Simulation summary

At the r²SCAN level, ordered WFe$_3$Si$_{0.5}$Ge$_{1.5}$ [#107] (biaxially strained by -1.2% in the (001) plane) shows a unit-cell edge length a of 3.881 Å, a c of 18.45 Å, a D$_{calc}$ of 11.34 g/cm3, a mean NN distance of 2.420 Å, a minimum distance from Ge to its nearest neighbors of 2.360 Å and a distance from germanium to the furthest atom in its first coordination sphere of 2.450 Å.

According to HSE06+D3, Si$_2$H$_8$N$_2$ [#14] (pressure: 2 GPa) has a unit-cell edge length a of 5.082 Å, a b-axis lattice constant of 5.895 Å, a c of 8.044 Å, a D$_{calc}$ of 1.381 g/cm3, a mean NN distance of 1.247 Å and a ⟨d$_{NN}$⟩ (Si site, 2-fold coordination) of 1.482 Å.

According to r²SCAN, SrCa$_2$Cr$_3$Ni$_3$P$_6$ [#22] (pressure: 6 GPa) has a unit-cell edge length a of 5.359 Å, a b-axis lattice constant of 10.52 Å, a c of 16.08 Å, a D$_{calc}$ of 5.024 g/cm3, a mean NN distance of 2.384 Å and a minimum distance from Sr to its nearest neighbors of 3.066 Å.

According to r²SCAN, Ta$_8$In [#139] has a unit-cell edge length a of 9.861 Å, a c of 3.410 Å, a D$_{calc}$ of 15.65 g/cm3 and a mean NN distance of 2.837 Å.

At the HSE06 level, Cd$_4$Hg$_2$SeTe$_5$ [#8] (pressure: 1 GPa) shows a unit-cell edge length a of 16.88 Å, a b-axis lattice constant of 4.558 Å, a c of 10.86 Å, a D$_{calc}$ of 6.473 g/cm3, a mean NN distance of 2.763 Å and a minimum distance from Cd to its nearest neighbors of 2.655 Å.

According to HSE06, Mg$_2$InSbO$_6$ [#146] (uniaxial strain ε = +1% along [0001]) has a unit-cell edge length a of 5.229 Å, a c of 14.24 Å, a D$_{calc}$ of 5.632 g/cm3, a mean NN distance of 2.014 Å, a minimum distance from In to its nearest neighbors of 2.104 Å and a distance from indium to the furthest atom in its first coordination sphere of 2.266 Å. Experimentally, unstrained Mg2InSbO6 (rhombohedral Mg3TeO6 type, R-3) has a density of 5.43 g/cm³ (X-ray density).

According to r²SCAN, Mn3Fe2Co2 [Fmmm] (at 1.5 GPa) has a unit-cell edge length a of 2.970 Å, a b-axis lattice constant of 4.167 Å, a c of 28.62 Å, a D$_{calc}$ of 7.396 g/cm3, a mean NN distance of 2.454 Å and a minimum distance from Fe to its nearest neighbors of 2.405 Å.

At the r²SCAN+rVV10 level, Ca$_3$Ag$_2$Sn$_2$P$_4$ [#164] shows a unit-cell edge length a of 4.189 Å, a c of 17.00 Å, a D$_{calc}$ of 4.483 g/cm3 and a mean NN distance of 2.709 Å.

At the HSE06 level, Ruddlesden-Popper Sr$_2$TiO$_4$ shows a unit-cell edge length a of 3.885 Å, a c of 12.57 Å, a D$_{calc}$ of 5.026 g/cm3, a mean NN distance of 2.106 Å, a minimum distance from Ti to its nearest neighbors of 1.942 Å and a distance from titanium to the furthest atom in its first coordination sphere of 1.976 Å. In the lab, it shows a = 3.879, c = 12.593 Å (tetragonal layered perovskite, powder, from SrCO3 + TiO2, annealed 1100 C, X-ray diffraction) and a density of 4.7 g/cm³.

At the GGA-PBEsol level, NaGaGeO$_4$ [#82] shows a unit-cell edge length a of 5.122 Å, a c of 7.636 Å, a D$_{calc}$ of 3.802 g/cm3 and a mean NN distance of 1.862 Å.

At the GGA-PBEsol level, LiCrS2 [C2/m] (at 6 GPa) shows a unit-cell edge length a of 5.687 Å, a b-axis lattice constant of 3.381 Å, a c of 5.798 Å, a D$_{calc}$ of 3.666 g/cm3, a mean NN distance of 2.375 Å and a minimum distance from Li to its nearest neighbors of 2.458 Å. Measurements on LiCrS2 (ordered NiAs type, P-3m1) at ambient pressure find a density of 3.26 g/cm³ (X-ray density, X-ray diffraction).

According to r²SCAN, LaY$_3$Ge$_2$Mo$_2$O$_{16}$ [#5] (biaxially strained by +1.5% in the (010) plane) has a unit-cell edge length a of 7.412 Å, a b-axis lattice constant of 11.02 Å, a c of 7.385 Å, a D$_{calc}$ of 5.502 g/cm3, a mean NN distance of 1.886 Å and a minimum distance from Ge to its nearest neighbors of 1.781 Å.

According to r²SCAN, Ti$_6$Al$_3$C$_2$N [#182] (biaxially strained by +1.5% in the (0001) plane) has a unit-cell edge length a of 5.343 Å, a c of 13.51 Å, a D$_{calc}$ of 4.038 g/cm3, a mean NN distance of 2.293 Å, a minimum distance from Al to its nearest neighbors of 2.860 Å and a distance from aluminum to the furthest atom in its first coordination sphere of 3.087 Å.

At the r²SCAN level, Ti$_2$TaFe [#123] shows a unit-cell edge length a of 2.971 Å, a c of 6.872 Å, a D$_{calc}$ of 9.104 g/cm3 and a mean NN distance of 2.639 Å.

At the GGA-PBEsol level, YNiS$_3$ [#62] (biaxially strained by -1% in the (001) plane) shows a unit-cell edge length a of 6.790 Å, a b-axis lattice constant of 8.799 Å, a c of 5.647 Å, a D$_{calc}$ of 4.799 g/cm3, a mean NN distance of 2.380 Å and a minimum distance from Ni to its nearest neighbors of 2.288 Å.

According to r²SCAN, Sc$_2$ZrTaN$_4$ [#10] (uniaxial strain ε = +2.25% along [001]) has a unit-cell edge length a of 5.465 Å, a b-axis lattice constant of 3.148 Å, a c of 5.647 Å, a D$_{calc}$ of 7.588 g/cm3, a mean NN distance of 2.236 Å and a minimum distance from N to its nearest neighbors of 2.219 Å.

At the HSE06+D3 level, H6SeSBr2 [R3m] (+1% biaxial strain in the (0001) plane) shows a unit-cell edge length a of 5.609 Å, a c of 18.09 Å, a D$_{calc}$ of 2.798 g/cm3, a mean NN distance of 1.609 Å, a minimum distance from Br to its nearest neighbors of 2.226 Å and a distance from bromine to the furthest atom in its first coordination sphere of 2.272 Å.

According to HSE06, rhombohedral BiFeO$_3$ [#161] has a unit-cell edge length a of 5.577 Å, a c of 13.98 Å, a D$_{calc}$ of 8.276 g/cm3, a mean NN distance of 2.002 Å, a minimum distance from Bi to its nearest neighbors of 2.234 Å and a distance from bismuth to the furthest atom in its first coordination sphere of 2.551 Å. Measurements on BiFeO3 (R3c) find a = 5.571, c = 13.858 Å (rhombohedrally distorted perovskite, single crystal, hexagonal setting, single-crystal diffraction) and a density of 8.331 g/cm³ (perovskite, from unit-cell volume).

At the r²SCAN level, HfNbInC [#164] shows a unit-cell edge length a of 3.247 Å, a c of 14.61 Å, a D$_{calc}$ of 9.918 g/cm3 and a mean NN distance of 2.432 Å.

At the HSE06 level, AgLi$_2$IrH$_6$ [#164] (biaxially strained by -0.5% in the (0001) plane) shows a unit-cell edge length a of 4.757 Å, a c of 5.442 Å, a D$_{calc}$ of 4.982 g/cm3, a mean NN distance of 1.793 Å, a minimum distance from Li to its nearest neighbors of 2.012 Å and a distance from lithium to the furthest atom in its first coordination sphere of 2.012 Å.

At the r²SCAN level, LaRh$_2$Ga$_2$ [#129] shows a unit-cell edge length a of 4.334 Å, a c of 10.02 Å, a D$_{calc}$ of 8.543 g/cm3 and a mean NN distance of 2.647 Å. As measured, it has a = 4.342, c = 9.917 Å (powder XRD).

According to r²SCAN, RuPdNi$_2$B$_2$ [#42] (biaxially strained by -2.4% in the (010) plane) has a unit-cell edge length a of 4.384 Å, a b-axis lattice constant of 7.502 Å, a c of 7.179 Å, a D$_{calc}$ of 9.748 g/cm3, a mean NN distance of 2.185 Å and a minimum distance from Pd to its nearest neighbors of 2.272 Å.

At the r²SCAN level, Pd$_8$Sn$_3$ [#12] (uniaxial strain ε = +1.5% along [100]) shows a unit-cell edge length a of 8.742 Å, a b-axis lattice constant of 4.000 Å, a c of 10.71 Å, a D$_{calc}$ of 11.20 g/cm3, a mean NN distance of 2.747 Å and a minimum distance from Pd to its nearest neighbors of 2.718 Å.

According to r²SCAN, Ag$_3$Al$_5$ [#8] (biaxially strained by +2% in the (001) plane) has a unit-cell edge length a of 18.26 Å, a b-axis lattice constant of 2.981 Å, a c of 4.917 Å, a D$_{calc}$ of 5.712 g/cm3, a mean NN distance of 2.766 Å and a minimum distance from Ag to its nearest neighbors of 2.726 Å.